Calculated properties

[HSE06] La2TiGaO6 (P4/mmm), at 15 GPa: largest local magnetic moment (spin contribution) = 0.430 Bohr magnetons
[PBE+U] EuAl2Se4 (Cccm): largest local magnetic moment (spin contribution) = 6.740 Bohr magnetons
[LDA] spinel CdCr2S4: largest local magnetic moment (spin contribution) = 2.824 Bohr magnetons; vs measured: ordered moment 3 μB (normal cubic spinel, single crystal, for Cr, 2 K, SQUID magnetometry)
[GGA-PBE] Hf2ZrFe6Ni3 (R-3m): largest local magnetic moment (spin contribution) = 2.030 Bohr magnetons
[GGA-PBE] Li2NdIn (Fm-3m) (remark: not the ground state): largest local magnetic moment (spin contribution) = 3.178 Bohr magnetons
[GGA-PBE] Fe8Co7Ni (P4/mmm), -1% biaxial strain in the (001) plane: largest local magnetic moment (spin contribution) = 2.747 Bohr magnetons, strain energy per atom = 1.319 meV atom⁻¹, mean biaxial stress (tension positive) = -1.508 GPa
[LDA] NaCrSe2 (R-3m), +3% biaxial strain in the (0001) plane, other dimensions held: largest local magnetic moment (spin contribution) = 2.930 Bohr magnetons, strain energy per atom = 15.55 meV atom⁻¹, mean biaxial stress (tension positive) = 4.100 GPa; vs measured: unstrained NaCrSe2 (R-3m): ordered moment 2.36 μB (for Cr, powder neutron diffraction)
[PBE+U] BaMn6CoO12 (R-3): largest local magnetic moment (spin contribution) = 3.970 Bohr magnetons
[r²SCAN] Ba4CoTaO8 (Cmmm): largest local magnetic moment (spin contribution) = 3.020 Bohr magnetons
[GGA-PBEsol] Re2O4Cl5 (P1), +1.5% biaxial strain in the (001) plane, other dimensions held: largest local magnetic moment (spin contribution) = 0.719 Bohr magnetons
[AM05] Ca2CoWS6 (Fm-3m), at 8 GPa: largest local magnetic moment (spin contribution) = 0.486 Bohr magnetons
[GGA-PBE] SrCoAl4 (Cmcm): largest local magnetic moment (spin contribution) = 0.000 Bohr magnetons